C4H8N4 (P21/c): theory against experiment

Volume: calculated: r2SCAN+rVV10 8.31 Å³/atom | experiment: 9.03 Å³/atom (293 K, diffraction)